Calculations on BaMgTi2O6 in Pmm2 with DFT (PBE) yield a density of 4.149 g/cm³, a mean distance to the nearest neighbour of 1.964 Å, a lattice constant a of 3.860 Å, a lattice constant b of 7.682 Å, a lattice constant c of 4.769 Å and a mean distance from the Mg site to its 4 nearest neighbours of 2.004 Å.
Calculations on MnCoB2 in Amm2 with DFT (PBE) yield a density of 6.974 g/cm³, a mean distance to the nearest neighbour of 1.972 Å, a lattice constant a of 2.983 Å, a lattice constant b of 2.931 Å, a lattice constant c of 7.380 Å and a mean distance from the Mn site to its 7 nearest neighbours of 2.149 Å.
With DFT (PBE), we obtain for tin (Sn) in Pm-3m a density of 6.752 g/cm³, a mean distance to the nearest neighbour of 3.079 Å, a lattice constant a of 3.079 Å and a mean distance from the Sn site to its 6 nearest neighbours of 3.079 Å. Experiment gives Sn (A5, I41/amd) a density of 7.3 g/cm³ (298 K).
Calculations on La2MoO6 in P-31m with DFT (PBEsol) yield a density of 6.015 g/cm³, a mean distance to the nearest neighbour of 2.039 Å, a lattice constant a of 5.754 Å, a lattice constant c of 4.524 Å and a mean distance from the La site to its 6 nearest neighbours of 2.403 Å.
With DFT (PBEsol), we obtain for B2 PtTi in Pm-3m a density of 13.03 g/cm³, a mean distance to the nearest neighbour of 2.719 Å, a lattice constant a of 3.140 Å and a mean distance from the Pt site to its 8 nearest neighbours of 2.719 Å. Experiment gives PtTi (Pm-3m) a = 3.192 Å (diffraction).
With DFT-LDA, we obtain for Ga2AlP3 in Imm2 a density of 3.635 g/cm³ and a mean distance to the nearest neighbour of 2.338 Å.
Calculations on GeSc2Se2Te2 in P1 with DFT (PBEsol) yield a density of 5.391 g/cm³, a mean distance to the nearest neighbour of 2.703 Å, a lattice constant a of 6.779 Å, a lattice constant b of 6.857 Å and a lattice constant c of 8.035 Å.
Calculations on Bi2TiAlO6 in R3 with DFT (PBEsol) yield a density of 8.427 g/cm³, a mean distance to the nearest neighbour of 2.006 Å, a lattice constant a of 5.516 Å, a lattice constant c of 13.21 Å and a mean distance from the Ti site to its 6 nearest neighbours of 2.018 Å.